[HSE06] double perovskite La2CoPtO6, AFM, alternating (001) planes: calculated lowest direct band-gap energy E_dir = 3.125 eV, maximum atom-resolved spin moment = 2.653 μ_B [lab value: La2CoPtO6 (monoclinic double perovskite, P21/c): ordered moment = 2.8 μB (for Co, 12 K, neutron powder diffraction)]
[EV93] C2N2S2Se (Pnma), +1.2% biaxial strain in the (001) plane: calculated lowest direct band-gap energy E_dir = 2.514 eV
[Hartree-Fock] BiSb3S2Se2Te2 (Pm): calculated lowest direct band-gap energy E_dir = 4.900 eV
[HSE06] ordered InAl0.5Ga0.5Se3 (P1), +0.75% uniaxial strain parallel to [001]: calculated lowest direct band-gap energy E_dir = 2.006 eV
[HSE06] magnesium tin sulfide (MgSnS3) (C2/c): calculated lowest direct band-gap energy E_dir = 2.133 eV
[r2SCAN] ordered Mg0.25Cd0.25Zn0.5O (R3m), +2% uniaxial strain parallel to [0001]: calculated lowest direct band-gap energy E_dir = 0.814 eV
[LAK] ordered PbS0.4Se0.2Te0.4 (I4mm): calculated lowest direct band-gap energy E_dir = 1.097 eV
[HSE06] lutetium silver sulfide (LuAgS2) (I41md): calculated lowest direct band-gap energy E_dir = 3.147 eV, m_h* (harmonic average over directions) = 0.533 m₀
[r2SCAN+D3(BJ)] C4HN5 (P21/c), under 4 GPa: calculated lowest direct band-gap energy E_dir = 3.974 eV
[PBEsol] pyrochlore calcium pyrotantalate, -1.6% uniaxial strain parallel to [111]: calculated lowest direct band-gap energy E_dir = 2.326 eV
[rVV10] C5H6N2O5 (P-1), +1.2% isotropic strain within the (001) plane: calculated lowest direct band-gap energy E_dir = 2.556 eV
[LDA] In2PbCl2Br2 (C2/m): calculated lowest direct band-gap energy E_dir = 1.688 eV
[HSE06+D3] selenium(IV) oxide (SeO2) (Pmc21), -1% isotropic strain within the (010) plane: calculated lowest direct band-gap energy E_dir = 5.608 eV, median optical transition energy = 9.182 eV, strain energy = 0.843 meV atom⁻¹, mean in-plane stress σ_∥ (positive = tensile) = -0.815 GPa
[r2SCAN50] Ca3GeO (Imma), +1.5% uniaxial strain parallel to [010]: calculated lowest direct band-gap energy E_dir = 2.354 eV [lab value: unstrained Ca3GeO (Imma): band gap = 0.8 eV (powder, diffuse reflectance)]
[BEEF-vdW] barium lanthanum tantalum oxide (Ba2LaTaO6) (R-3), -0.75% uniaxial strain parallel to [1-100]: calculated lowest direct band-gap energy E_dir = 3.772 eV
[HSEsol] calcium magnesium selenide (CaMg5Se6) (C2/m), +0.8% isotropic strain within the (100) plane: calculated lowest direct band-gap energy E_dir = 3.179 eV
[HSE06] In6PAs5 (C222), +2% biaxial strain in the (100) plane: calculated lowest direct band-gap energy E_dir = 0.280 eV
[HSE06] pyrochlore lutetium stannate, under 4 GPa: calculated lowest direct band-gap energy E_dir = 4.529 eV
[HSE06] CaLaBiZrO6 (R3): calculated lowest direct band-gap energy E_dir = 4.732 eV, median optical transition energy = 9.113 eV
[B1WC] cesium lead telluride (Cs2PbTe2) (Ibam), -2.4% isotropic strain within the (001) plane: calculated lowest direct band-gap energy E_dir = 2.328 eV
[PBE0] lanthanum(III) oxide (La2O3) (Pnma), +1% isotropic strain within the (100) plane: calculated lowest direct band-gap energy E_dir = 4.815 eV [lab value: La2O3 (C-form, Ia-3): optical gap = 5.6 eV (film, onset of strong absorption, UV absorption edge)]
[DD-r2SCANH] Lu2CN2O2 (P63/mmc): calculated lowest direct band-gap energy E_dir = 5.984 eV
[GW (G0W0 from PBE)] CO2 (P42/mnm), at 4 GPa: calculated lowest direct band-gap energy E_dir = 11.09 eV
[HSE06] Cs3Cu2Cl3IBr (I-4m2): calculated lowest direct band-gap energy E_dir = 3.058 eV
[WC] RbLiGeF6 (P312), +3% isotropic strain within the (11-20) plane: calculated lowest direct band-gap energy E_dir = 6.146 eV
[PBEsol] Al4CO4 (Cmc21), -1% uniaxial strain along [100]: calculated lowest direct band-gap energy E_dir = 3.941 eV
[optB86b-vdW] gallium selenide (GaSe2) (P1), +0.8% uniaxial strain parallel to [100]: calculated lowest direct band-gap energy E_dir = 0.611 eV
[HSE06+D3(BJ)] SnH2F2 (C2/c): calculated lowest direct band-gap energy E_dir = 6.764 eV
[PBEsol+D3(BJ)] C6N4 (P21/c), at 4 GPa: calculated lowest direct band-gap energy E_dir = 1.863 eV
[vdW-DF] stibivanite (Sb2VO5) (C2/c), spins alternating (001) planes: calculated lowest direct band-gap energy E_dir = 1.048 eV
[DD-r2SCANH] C7H10N2O2 (P-1), at 2 GPa: calculated lowest direct band-gap energy E_dir = 7.746 eV
[BLYP] tellurium (Te) (P3121), ε = +2.4% along [0001], all other strain components zero: calculated lowest direct band-gap energy E_dir = 0.374 eV [lab value: unstrained Te (hexagonal, P3121): band gap = 0.33 eV]